Computed values

According to r²SCAN, monoclinic K2PbSTe [P2_1/m, no. 11] (shear strain of +2.4% between the [100] and [010] directions) has a mean distance to the nearest neighbour of 2.894 Å, a shortest distance from Pb to its first shell of neighbours of 2.564 Å and a longest distance from Pb to its first shell of neighbours of 2.564 Å. At the HSE06+D3(BJ) level, beta-AuSe [C2/m] (+1% uniaxial strain along [001]) shows a volume of 22.2 Å³/atom. In the lab, unstrained AuSe (C2/m) shows a volume of 23.02 Å³/atom (diffraction). At the HSE06 level, monoclinic ordered Mg0.6Zn0.4Se [C2/m, no. 12] shows a computed smallest direct gap of 1.449 eV. According to r²SCAN, hexagonal CaNiCuSi [P6_3mc, no. 186] has a density of 4.593 g/cm³, a mean distance to the nearest neighbour of 2.473 Å, a lattice constant a of 4.012 Å, a lattice constant c of 9.879 Å and a mean distance from the Ca site to its 14 nearest neighbours of 3.194 Å. According to HSE06, orthorhombic BaY2O4 [Cmcm, no. 63] (with the lattice vectors of BaLa2O4) has a computed smallest direct gap of 4.553 eV. According to PET-OMAD-S (machine-learned potential), rocksalt PbSe [Fm-3m, no. 225] has a volume of 28.4 Å³/atom. As measured, it has a volume of 28.71 Å³/atom (diffraction). According to GGA-PBEsol, MgLa2TiO6 [C2/m] (+2.4% uniaxial strain along [001]) (remark: without LO-TO splitting) has a top optical phonon of 701 cm-1. Experiment gives unstrained MgLa2TiO6 (P21/c) a highest zone-centre phonon of 722.2 cm⁻¹ (powder, Raman). At the PET-OMat-S (machine-learned potential) level, tetragonal Nb5VAl2 [I4/mmm, no. 139] shows a shear modulus (Hill average) of 48.71 GPa, a Young's modulus (Hill average) of 131.8 GPa, a highest zone-centre vibration of the computed cell of 298.3 cm⁻¹, an energy of mixing from V3Al and Nb3Al in the P4/mmm structure of 25.62 meV/atom, a Poisson's ratio (Hill average) of 0.353 and a longitudinal speed of sound in a polycrystal of 5.579 km/s. According to GGA-PBEsol, cubic NbFeP [F-43m, no. 216] (with the lattice vectors of NbFeAs) has a largest spin moment on one atom of 0.000 μB. According to HSE06, hexagonal Hf4C2SbTe [P-6m2, no. 187] (remark: doubtful: it includes the strain energy of another functional's geometry) has an energy of formation of -0.91 eV/atom. According to HSE06, trigonal La3Mg2Ga [P-3m1, no. 164] has a volume of 29.6 Å³/atom. At the GGA-PBEsol level, tetragonal CuAgAl2Se4 [I-4, no. 82] (remark: doubtful) shows a static permittivity of 10.0. According to r²SCAN, tetragonal BeZn3Te4 [P-4m2, no. 115] (biaxially strained by +2.4% in the (100) plane, cell otherwise fixed) has a static permittivity of 10.6. According to GGA-PBEsol, rhombohedral NiSnSb [R-3m, no. 166] has a resistivity times mean free path, ρλ (in the basal plane) of 12.25 10⁻¹⁶ Ω m², a resistivity times mean free path, ρλ (along c) of 9.967 10⁻¹⁶ Ω m², a Poisson's ratio (Hill average) of 0.414, a longitudinal speed of sound in a polycrystal of 3.832 km/s, a transverse speed of sound in a polycrystal of 1.468 km/s and an elastic Debye temperature of 181.3 K. At the GGA-PBEsol level, tetragonal ZrNi2Si2 [I4/mmm, no. 139] (+1.2% (001) biaxial strain) (remark: without LO-TO splitting) shows a top optical phonon of 496 cm-1. According to r²SCAN, tetragonal Ti2NbB2 [P4/mbm, no. 127] has a density of states within about 0.2 eV of the Fermi level of 0.776 states/eV per atom.